Calculated properties

Ti2MoSe2Te4 in #156 | r2SCAN+rVV10 | V/N 25.8 Å^3/atom
C14H16Cu2N8S4 in #2, pressure: 2 GPa | HSE06+D3(BJ) (remark: doubtful: the cell isn't fully relaxed) | V/N 9.7 Å^3/atom [expt.: C14H16Cu2N8S4 (P-1) at ambient pressure: volume = 11.05 Å³/atom (100 K, diffraction)]
Ga3SbAs2 in #119 | PET-OMAD-S (machine-learned potential) | V/N 24.6 Å^3/atom
HfCr4Ga3 in #123 | PBEsol | V/N 14.2 Å^3/atom
Rh3AgCu2Al2 in #47 | r2SCAN+rVV10 | V/N 13.2 Å^3/atom
Mo2W2PdPt7 in #25, biaxial ε∥ = -1.5%, (001) plane | PBEsol | V/N 14.6 Å^3/atom
NaBe4Sb3 in #166 | r2SCAN | V/N 20.3 Å^3/atom
Ga4AlInN6 in Cmmm | r2SCAN | V/N 9.8 Å^3/atom
Ta2NbMo3 in #139, biaxial ε∥ = -1.5%, (001) plane | MACE-MPA-0 (machine-learned potential) | V/N 16.6 Å^3/atom
ZrTaNb in P3m1, -1.2% biaxial strain in the (0001) plane | WC | V/N 18.7 Å^3/atom
Sr2Mg2SiGa in #11 | r2SCAN | V/N 26.8 Å^3/atom
Sn3Ge2SiN8 in R3m | r2SCAN | V/N 11.2 Å^3/atom
Na4In4As3P in #1 | HSE06 | V/N 26.6 Å^3/atom
ludlamite (H8Fe3P2O12) | PBEsol | V/N 8.8 Å^3/atom [expt.: volume = 8.92 Å³/atom (4 K, diffraction)]
AgInTe2 in I-42d | HSE06 | V/N 34.2 Å^3/atom [expt.: volume = 33.02 Å³/atom (diffraction)]
Zr2Nb2Ge3 in C2/m, +0.75% biaxial strain in the (001) plane | r2SCAN | V/N 18.7 Å^3/atom